Simulation summary

We ran HSE06+D3 on sphalerite (ZnS) and found that its bulk modulus B is 82 GPa. Experiment gives ZnS (F-43m) a bulk modulus of 75 GPa (zincblende).
When YAlO3 (Pnma) is calculated with r²SCAN, the bulk modulus B is 211 GPa. As measured, it has a bulk modulus of 192 GPa (isothermal equation of state from diffraction to 8.8 GPa).
When AlB2-type CrB2 is calculated with SCAN, the bulk modulus B is 233 GPa. When it is measured, the bulk modulus is 240.2 GPa (single crystal, 300 K, rectangular parallelepiped resonance).
We ran r2SCAN+rVV10 on monoclinic PbCrO4 and found that its bulk modulus B is 58 GPa. As measured, it has a bulk modulus of 57 GPa (powder, 295 K, X-ray diffraction in a diamond cell).
When huntite-type YAl3(BO3)4 is calculated with DFT-LDA, the bulk modulus B is 210 GPa.
We ran vdW-DF2 on NdB6 (Pm-3m) and found that its bulk modulus B is 166 GPa. Experiment gives it a bulk modulus of 205 GPa (single crystal, 200 K, ultrasonic).
When hcp Hf (P6_3/mmc) is calculated with optB88-vdW, the bulk modulus B is 113 GPa. As measured, it has a bulk modulus of 109 GPa (300 K).
When rock-salt ZrN is calculated with SCAN, the bulk modulus B is 264 GPa. Measurements on it find a bulk modulus of 216 GPa (single crystal, from measured single-crystal elastic constants).
We ran HSEsol on PbBi2S4 (Pnma) and found that its bulk modulus B is 33 GPa. When it is measured, the bulk modulus is 51 GPa (galenobismutite, single crystal, third-order Birch-Murnaghan fit to 20.9 GPa, X-ray diffraction under pressure).
We ran PET-OMat, Reuss's bound at 300 K, on a structure that the potential relaxed and DFT didn't on MgO and found that its bulk modulus B is 141 GPa. As measured, it has a bulk modulus of 160.3 GPa (periclase).
We ran vdW-DF2 on otavite (CdCO3) (R-3c) and found that its bulk modulus B is 88 GPa. As measured, it has a bulk modulus of 97 GPa.
We ran r2SCANh on Bi12SiO20 (I23) and found that its bulk modulus B is 65 GPa. In the lab, it shows a bulk modulus of 63 GPa (powder, synchrotron X-ray diffraction under pressure).